A freestanding sheet of NbWS2Te2 (ε_biax = -1% in plane) was studied in r²SCAN, where its density of states within about 0.2 eV of the Fermi level equals 0.604 states/eV per atom.
Within PBEsol, wurtzite indium phosphide (P6_3mc) is found to have a bulk modulus of 67 GPa. In experiments on InP (F-43m), the bulk modulus is 71 GPa (from measured elastic constants).